cubic lead fluoride by HSE06 hybrid DFT → shear modulus (isotropic average) 24.9 GPa, Young's modulus of a randomly oriented polycrystal 66.9 GPa, Poisson's ratio of a randomly oriented polycrystal 0.344, stiffness matrix element C11 110 GPa, stiffness matrix element C12 52.3 GPa, stiffness matrix element C13 52.3 GPa; vs lab value: shear modulus 22.97 GPa (fluorite, single crystal, 300 K, Hill average of single-crystal constants, ultrasonic pulse), Young's modulus 60.6 GPa (β), Poisson's ratio 0.334 (fluorite, 298 K, Hill average of single-crystal elastic constants, resonance), C11 88.8 GPa (fluorite, single crystal), C12 47.1 GPa (at room temperature)
rock-salt CaTe (Fm-3m) by r2SCAN+D4 → shear modulus (isotropic average) 27.2 GPa, Young's modulus of a randomly oriented polycrystal 66.9 GPa, Poisson's ratio of a randomly oriented polycrystal 0.228, stiffness matrix element C11 94.5 GPa, stiffness matrix element C12 14.4 GPa, stiffness matrix element C13 14.4 GPa